DFT-r2SCAN predicts that CaCu2GeS4 (I-42m, No. 121) has a cell parameter a of 5.885 angstrom and a cell parameter along the c axis of 9.429 angstrom.
DFT-PBEsol predicts that a (110) film of Zr3Se (about 8 Å thick) has a cell parameter a of 5.333 angstrom, a lattice parameter b of 15.50 angstrom, a mean nearest-neighbour distance of 2.737 angstrom and an out-of-plane distance between the outermost atoms of 5.808 angstrom.
DFT-r2SCAN predicts that a Zn dopant on a Pd site (12-fold site) in Pd8AuSn6 (R-3, No. 148) (1 out of 16) has a cell parameter a of 7.801 angstrom, a cell parameter along the c axis of 16.42 angstrom, an average of the 12 shortest interatomic distances from the doping site of 2.941 angstrom and a ΔV/V (per-atom volumes) of -0.410 %.
DFT-r2SCAN gives a Zn dopant on a Li site in Li2CuAsS4 (I-42m, No. 121) (1 out of 8) a cell parameter a of 5.322 angstrom, a cell parameter along the c axis of 10.96 angstrom, an average of the 4 shortest interatomic distances from the doping site of 2.339 angstrom and a ΔV/V (per-atom volumes) of 0.892 %.
DFT-r2SCAN gives Cd5SeTe4 (I-4, No. 82) a cell parameter a of 10.23 angstrom, a cell parameter along the c axis of 6.472 angstrom, a ρ of 5.642 g cm⁻³, a mean nearest-neighbour distance of 2.754 angstrom and an average distance from Cd to its 4 nearest neighbors of 2.804 angstrom.
DFT-PBEsol predicts that spinel CuCr2S4 has a cell parameter a of 9.686 angstrom. Measurements on it find a = 9.81 Å (diffraction).
DFT-r2SCAN predicts that a S dopant on a P site (site 2 of 6) in GaB2P3 (Cm, No. 8) (1 out of 12) has a cell parameter a of 17.78 angstrom, a lattice parameter b of 3.424 angstrom, a cell parameter along the c axis of 5.683 angstrom, an average of the 4 shortest interatomic distances from the doping site of 2.171 angstrom and a ΔV/V (per-atom volumes) of 0.393 %.
DFT-PBEsol gives an As dopant on a S site in NpOS (P4/nmm, No. 129) (1 out of 8) a cell parameter a of 3.743 angstrom, a cell parameter along the c axis of 6.637 angstrom, an average of the 13 shortest interatomic distances from the doping site of 3.041 angstrom and a ΔV/V (per-atom volumes) of 0.647 %.
DFT-r2SCAN gives Au7AgIn6Sn2 (Pmm2, No. 25) a cell parameter a of 3.765 angstrom, a lattice parameter b of 8.585 angstrom and a cell parameter along the c axis of 10.55 angstrom.
DFT-r2SCAN predicts that Ga substituting for Hg in Ag2HgSiS4 (I-42m) (1 in 4) has a cell parameter a of 5.560 angstrom, a cell parameter along the c axis of 11.53 angstrom, an average of the 4 shortest interatomic distances from the doping site of 2.489 angstrom and a ΔV/V (per-atom volumes) of -0.628 %.
DFT-r2SCAN predicts that Sr3Ir4Ga4 (I-42m) has a cell parameter a of 7.750 angstrom and a cell parameter along the c axis of 7.752 angstrom.
DFT-r2SCAN gives Cu4Te2S (P2_1/m, No. 11) a cell parameter a of 5.822 angstrom, a lattice parameter b of 5.539 angstrom and a cell parameter along the c axis of 8.683 angstrom.
DFT-r2SCAN predicts that zinc-blende GaAs (F-43m) has a cell parameter a of 5.669 angstrom. In the lab, GaAs (F-43m) shows a = 5.653 Å (zincblende, 300 K).
DFT-r2SCAN predicts that ZrNb3N4 (P-6m2) has a cell parameter a of 3.013 angstrom, a cell parameter along the c axis of 11.15 angstrom, a ρ of 8.068 g cm⁻³, a mean nearest-neighbour distance of 2.213 angstrom and a shortest interatomic distance of 2.190 angstrom.
DFT-r2SCAN gives AcRhH6 (R-3m, No. 166) a cell parameter a of 4.805 angstrom and a cell parameter along the c axis of 12.14 angstrom.
DFT-r2SCAN predicts that a Mo dopant on a Ta site in Ta2CrMn3 (R-3m, No. 166) (1 out of 8) (remark: doubtful) has a cell parameter a of 4.961 angstrom, a cell parameter along the c axis of 11.65 angstrom, an average of the 16 shortest interatomic distances from the doping site of 2.893 angstrom and a ΔV/V (per-atom volumes) of -0.440 %.
DFT-r2SCAN gives AgCuZnGeTe4 (I-4, No. 82) a cell parameter a of 6.131 angstrom and a cell parameter along the c axis of 12.29 angstrom.
DFT-r2SCAN gives K4BeP2 (R-3m, No. 166) a cell parameter a of 5.568 angstrom and a cell parameter along the c axis of 25.17 angstrom. Measurements on it find a = 5.588, c = 25.132 Å (structure determination).
DFT-r2SCAN gives a Li dopant on a Na site (site 1 of 2) in KNa2LaCl6 (R3, No. 146) (1 out of 6) a cell parameter a of 7.175 angstrom, a cell parameter along the c axis of 19.40 angstrom, an average of the 6 shortest interatomic distances from the doping site of 2.702 angstrom and a ΔV/V (per-atom volumes) of -1.954 %.
DFT-r2SCAN gives HfNi6Sn (P4/mmm) a cell parameter a of 3.697 angstrom and a cell parameter along the c axis of 7.353 angstrom.
DFT-PBEsol predicts that Tl5BiSe4 (C2/m) has a cell parameter a of 18.48 angstrom, a lattice parameter b of 4.302 angstrom, a cell parameter along the c axis of 8.333 angstrom, a ρ of 8.538 g cm⁻³, a mean nearest-neighbour distance of 2.964 angstrom and a β angle of the conventional unit cell of 114.7 °.
DFT-r2SCAN predicts that Pd2PtSn2 (Cmc21) has a cell parameter a of 4.274 angstrom, a lattice parameter b of 14.63 angstrom, a cell parameter along the c axis of 5.740 angstrom, a ρ of 11.95 g cm⁻³, a mean nearest-neighbour distance of 2.704 angstrom and a shortest interatomic distance of 2.681 angstrom.
r2SCAN+D3(BJ) predicts that Te substituting for Se (site 3 of 4) in SiSe2 (P21/c) (1 in 32) has a cell parameter a of 6.329 angstrom, a lattice parameter b of 17.01 angstrom, a cell parameter along the c axis of 6.223 angstrom, an average of the 2 shortest interatomic distances from the doping site of 2.492 angstrom and a ΔV/V (per-atom volumes) of 1.223 %.
DFT-r2SCAN predicts that an Ir dopant on a Co site in Ti4CoAl3 (Cm, No. 8) (1 out of 5) has a cell parameter a of 10.66 angstrom, a lattice parameter b of 3.019 angstrom, a cell parameter along the c axis of 9.153 angstrom, an average of the 12 shortest interatomic distances from the doping site of 2.757 angstrom and a ΔV/V (per-atom volumes) of 0.730 %.
DFT-r2SCAN gives Li2SrAg2P2 (R-3m, No. 166) a cell parameter a of 4.364 angstrom, a cell parameter along the c axis of 23.57 angstrom, a ρ of 4.859 g cm⁻³, a mean nearest-neighbour distance of 2.637 angstrom and a shortest interatomic distance of 2.538 angstrom.
DFT-r2SCAN gives YHf2N3 (Immm, No. 71) a cell parameter a of 3.260 angstrom, a lattice parameter b of 4.650 angstrom and a cell parameter along the c axis of 9.837 angstrom.
r2SCAN+D3(BJ) predicts that In3SbTe6 (P2_1/m, No. 11) has a cell parameter a of 12.43 angstrom, a lattice parameter b of 4.240 angstrom and a cell parameter along the c axis of 13.82 angstrom.
DFT-r2SCAN gives V4ZnC2S (P-6m2, No. 187) a cell parameter a of 3.015 angstrom, a cell parameter along the c axis of 11.72 angstrom, a ρ of 5.856 g cm⁻³, a mean nearest-neighbour distance of 2.158 angstrom and a shortest interatomic distance of 1.997 angstrom.
DFT-r2SCAN gives Zn substituting for Cu in PtAgCuAl3 (Pmm2) (1 in 4) a cell parameter a of 4.161 angstrom, a lattice parameter b of 4.167 angstrom, a cell parameter along the c axis of 5.978 angstrom, an average of the 8 shortest interatomic distances from the doping site of 2.597 angstrom and a ΔV/V (per-atom volumes) of 1.028 %.
DFT-r2SCAN predicts that a Be dopant on a Ni site in epsilon-FeSi-type NiSi (1 out of 16) has a cell parameter a of 4.471 angstrom, an average of the 7 shortest interatomic distances from the doping site of 2.410 angstrom and a ΔV/V (per-atom volumes) of 0.423 %.
DFT-PBEsol gives a Na dopant on a Ba site (6-fold site) in Ba2TiO4 (P2_1/c, No. 14) (1 out of 8) a cell parameter a of 6.034 angstrom, a lattice parameter b of 7.606 angstrom, a cell parameter along the c axis of 11.87 angstrom and a ΔV/V (per-atom volumes) of -0.168 %.
DFT-r2SCAN gives a Ni dopant on a Ti site (15-fold site) in D88 Ti5Si3 (1 out of 20) a cell parameter a of 7.425 angstrom, a cell parameter along the c axis of 5.113 angstrom, an average of the 15 shortest interatomic distances from the doping site of 2.964 angstrom and a ΔV/V (per-atom volumes) of -0.995 %.